crystal & space group & system & functional & remark & theoretical E_g^dir [eV] & experimental value \\
\hline
barium calcium titanium oxide BaCaTi2O6 & Amm2, #38 & - & r²SCAN+rVV10 & - & 2.833 & - \\
indium bromide InBr & Cmcm, #63 & - & HSE06@PBE & - & 1.883 & smallest direct gap 2.33 eV (2 K, polarised reflection) \\
potassium platinum bromide K2PtBr4 & P4/mmm, #123 & (001) plane strained biaxially by +0.8% & B3LYP & - & 3.171 & - \\
2H-WSSe & P63mc & -1% biaxial strain in the (0001) plane & r²SCAN & - & 1.989 & WSSe (alloy, P63/mmc): optical gap 1.77 eV (1 layer, micro-photoluminescence peak) \\
Mo2S3Se & P3m1 & -1% uniaxial strain along [1-100] & GW (G0W0@PBE) & doubtful & 1.795 & - \\
potassium niobium oxide KNbO3 & P4mm, #99 & +2.4% strain along the [100] axis, no transverse cell relaxation & HSE & - & 3.658 & - \\
yttrium lutetium aluminum oxide YLuAl2O6 & P-3m1, #164 & - & LDA & - & 3.883 & - \\
magnesium zinc oxide MgZn2O3 & I-4m2, #119 & (001) plane strained biaxially by +1.2% & HSE & - & 3.153 & MgZn2O3 (alloy, P63mc): band gap 3.99 eV (film, optical transmission) \\